Simulation summary

* Y2InPb5 (space group I4/mmm, #139): r²SCAN+SOC calculated band gap 0.00 eV
* sinoite (disilicon dinitride oxide), under uniaxial strain of -1% in the [001] direction: HSE06@PBE calculated band gap 6.57 eV
* AuNi2 (space group I4/mmm, #139), ferromagnetic order: DFT-PBEsol calculated band gap 0.00 eV
* InSbSeTe2 (space group P2_1/m, #11): PBE+D3 calculated band gap 0.00 eV
* zinc-blende Si0.5Ge0.5: GW (G₀W₀@PBE) calculated band gap 1.07 eV; vs measured: Si0.5Ge0.5 (alloy, amorphous): optical gap 1.43 eV (film, hydrogenated a-Si,Ge:H, about 50 at.% Ge, magnetron sputtered, Tauc plot)
* Rb2CuBiF6 (space group P4/mmm): PBE+D3 calculated band gap 0.00 eV
* Pb2HfZrO6 (space group P4/mmm, #123): HSE06@PBE calculated band gap 3.51 eV
* 3R-CuRhO2: DFT (r2SCAN) calculated band gap 1.02 eV; vs measured: optical gap 1.9 eV (roughly, at an unstated temperature, by diffuse reflectance, on a powder)